{"formula": "beta-GaS", "sg": "P6₃/mmc", "xc": "PBEsol on HSE06 bands + SOC", "mobility of holes parallel to the basal plane at T = 300 K [cm2/V·s]": 21.42, "hole mobility parallel to c at T = 300 K [cm2/V·s]": 160.4, "μ_p (∥ stress, 300 K) [cm2/V·s]": 160.4, "average μ_h normal to the stress axis at 300 K [cm2/V·s]": 21.42, "experiment": "hole mobility 80 cm²/(V s) (295 K), hole mobility 80 cm²/(V s)"}
{"formula": "InGaAlAs₃", "sg": "P3m1", "xc": "PBEsol on HSE06 bands + SOC", "mobility of holes parallel to the basal plane at T = 300 K [cm2/V·s]": 498.0, "hole mobility parallel to c at T = 300 K [cm2/V·s]": 88.26, "μ_p (∥ stress, 300 K) [cm2/V·s]": 88.26, "average μ_h normal to the stress axis at 300 K [cm2/V·s]": 498.0}
{"formula": "CdInPSe", "sg": "R3m", "xc": "PBEsol on HSE06 bands + SOC", "mobility of holes parallel to the basal plane at T = 300 K [cm2/V·s]": 126.0, "hole mobility parallel to c at T = 300 K [cm2/V·s]": 60.12, "μ_p (∥ stress, 300 K) [cm2/V·s]": 60.12, "average μ_h normal to the stress axis at 300 K [cm2/V·s]": 126.0}
{"formula": "Zn₃S₂Te", "sg": "P3m1", "xc": "PBEsol on HSE06 bands + SOC", "mobility of holes parallel to the basal plane at T = 300 K [cm2/V·s]": 157.5, "hole mobility parallel to c at T = 300 K [cm2/V·s]": 2.006, "mean mobility of holes parallel to the strained plane at 300 K [cm2/V·s]": 157.5, "hole mobility perpendicular to the strained plane at 300 K [cm2/V·s]": 2.006}
{"formula": "ZnAlPS", "sg": "R3m", "xc": "PBEsol on HSE06 bands + SOC", "remark": "doubtful", "mobility of holes parallel to the basal plane at T = 300 K [cm2/V·s]": 87.90, "hole mobility parallel to c at T = 300 K [cm2/V·s]": 25.77, "mean mobility of holes parallel to the strained plane at 300 K [cm2/V·s]": 56.84, "hole mobility perpendicular to the strained plane at 300 K [cm2/V·s]": 87.90}
{"formula": "InGaAl₂N₄", "sg": "I4̄", "xc": "PBEsol on HSE06 bands + SOC", "mobility of holes parallel to the basal plane at T = 300 K [cm2/V·s]": 25.50, "hole mobility parallel to c at T = 300 K [cm2/V·s]": 25.16, "mean mobility of holes parallel to the strained plane at 300 K [cm2/V·s]": 25.50, "hole mobility perpendicular to the strained plane at 300 K [cm2/V·s]": 25.16}
{"formula": "ScInAlN₃", "sg": "P3m1", "xc": "PBEsol on HSE06 bands + SOC", "mobility of holes parallel to the basal plane at T = 300 K [cm2/V·s]": 45.69, "hole mobility parallel to c at T = 300 K [cm2/V·s]": 167.5, "mean mobility of holes parallel to the strained plane at 300 K [cm2/V·s]": 45.69, "hole mobility perpendicular to the strained plane at 300 K [cm2/V·s]": 167.5}
{"formula": "Zn2STe", "sg": "R3m", "xc": "PBEsol on HSE06 bands + SOC", "remark": "doubtful", "mobility of holes parallel to the basal plane at T = 300 K [cm2/V·s]": 217.4, "hole mobility parallel to c at T = 300 K [cm2/V·s]": 33.91, "mean mobility of holes parallel to the strained plane at 300 K [cm2/V·s]": 125.7, "hole mobility perpendicular to the strained plane at 300 K [cm2/V·s]": 217.4}
{"formula": "MgZnSSe", "sg": "R3m", "xc": "PBEsol on HSE06 bands + SOC", "remark": "doubtful", "mobility of holes parallel to the basal plane at T = 300 K [cm2/V·s]": 70.36, "hole mobility parallel to c at T = 300 K [cm2/V·s]": 6.296, "mean mobility of holes parallel to the strained plane at 300 K [cm2/V·s]": 38.33, "hole mobility perpendicular to the strained plane at 300 K [cm2/V·s]": 70.36}
{"formula": "γ-InSe", "xc": "PBEsol on HSE06 bands + SOC", "mobility of holes parallel to the basal plane at T = 300 K [cm2/V·s]": 41.16, "hole mobility parallel to c at T = 300 K [cm2/V·s]": 297.9, "μ_p (∥ stress, 300 K) [cm2/V·s]": 41.16, "average μ_h normal to the stress axis at 300 K [cm2/V·s]": 169.5, "experiment": "InSe (phase not stated): hole mobility 5 cm²/(V s)"}
{"formula": "MgCdS2", "sg": "P3m1", "xc": "PBEsol on HSE06 bands + SOC", "mobility of holes parallel to the basal plane at T = 300 K [cm2/V·s]": 22.23, "hole mobility parallel to c at T = 300 K [cm2/V·s]": 6.926, "μ_p (∥ stress, 300 K) [cm2/V·s]": 22.23, "average μ_h normal to the stress axis at 300 K [cm2/V·s]": 14.58}